First-principles data

Formula, Symmetry, System, Method, Remark, Calculated band gap [eV], experiment
AgCu5Pt4, -, "(101) thin film, about 8 Å thick ({501} on the underlying tetragonal axes), with Ru for the outermost Cu", HSE06 hybrid DFT, -, 0.00, -
PtSSe3Zr, Cm, -, MS-PBEl, -, 0.61, -
AlCoLa2O6(11-20), R-3, 5.4 Å film, HSE06 hybrid DFT, -, 2.72, -
Hf2RuSi2, P4/mbm, "(100) surface, 9.4 Å film", HSE06 hybrid DFT, -, 0.00, -
Ga5Al2N5P2, Cm, -, HSE06 hybrid DFT, -, 0.92, -
WCo, R-3m, "(10-10) surface, 6.2 Å film", DFT (PBEsol), -, 0.00, -
nickel disilicide (NiSi2), -, "(311) thin film, about 15 Å thick, with Sn for the outermost Si", HISS, -, 0.00, -
CrN, I4/m, -, HSE06 hybrid DFT, -, 0.00, -
CaIn2Ir4Sn4, -, "(001) film, about 14 Å thick (on the ordered crystal's own axes), with Ga for the outermost Sn", DFT (PBEsol), -, 0.00, -
hexagonal FeGe, P6/mmm, "(10-11) surface, 7.7 Å film", HSE12s, -, 0.00, "bulk FeGe (hexagonal kagome (CoSn type), P6/mmm): band gap 0 eV (metallic, no gap)"
ordered Al2Te2.5S0.5, Cm, -, GW (G₀W₀@r2SCAN), -, 2.67, -
MoZr5(110), P4/mmm, 9.3 Å film, HSE06 hybrid DFT, -, 0.00, -
GaMnRuTa(110), F-43m, 6.4 Å film, HSE06 hybrid DFT, -, 0.00, -
BiCuMnSe3(010), P2_1/m, 7.9 Å film, DFT-LDA, not the ground state, 0.45, -
Cs3H2F, I4/mmm, "(100) surface, 10.8 Å film", HSEsol, -, 2.57, -
Hf2RuZn(110), P4/mmm, 11.4 Å film, r2SCAN meta-GGA, -, 0.00, -
Ru4RhAl5, -, "(110) film, about 9 Å thick ({310} on the underlying cubic axes), with Ga for the outermost Al", HSE06 hybrid DFT, -, 0.00, -
Sc5MnCu4, P4/mmm, "(101) surface, 12.5 Å film", HISS, -, 0.00, -
Au5Ag6Ga, -, "(001) film, about 12 Å thick ({110} on the underlying tetragonal axes)", HSE06 hybrid DFT, -, 0.00, -
CdCl2OPb(010), P2_1/c, 12.1 Å film, HSE06 hybrid DFT, -, 4.56, -
Y6S3Te5Se, Cm, -, GW (G₀W₀@r2SCAN), -, 2.25, -
Cu2LaMg(10-10), P6_3/mmc, 11.9 Å film, HSE03, -, 0.00, -
Mg3ZnCd2Se3Te3, Cm, -, r2SCAN meta-GGA, -, 1.76, -
Ba4PoI4, C2/m, "(110) surface, 9.2 Å film", r2SCAN meta-GGA, -, 0.20, -
Au5Ta(110), C2/m, 11.1 Å film, HSE06 hybrid DFT, -, 0.00, -
AuCu2, I4/mmm, "(110) surface, 8.6 Å film", HSE06 hybrid DFT, -, 0.00, -
In4Bi, C2/m, "(001) surface, 5.5 Å film", HSE06 hybrid DFT, -, 0.00, -
HfIr3Sc2(110), P4/mmm, 6.6 Å film, vdW-DF3-opt2, -, 0.00, -
Cl6Li2Os, R-3, "two-dimensional structure, 1 layer", TM, -, 0.00, -
GeSSeSn(100), Pmmn, 9.9 Å film, HISS, -, 0.00, -
IrS2, Pa-3, -, HSE06 hybrid DFT, -, 0.00, IrS2 (Pnma): optical gap 0.9 eV (298 K)
In2La4O(100), I4/mmm, 7.3 Å film, HSE06 hybrid DFT, -, 0.00, -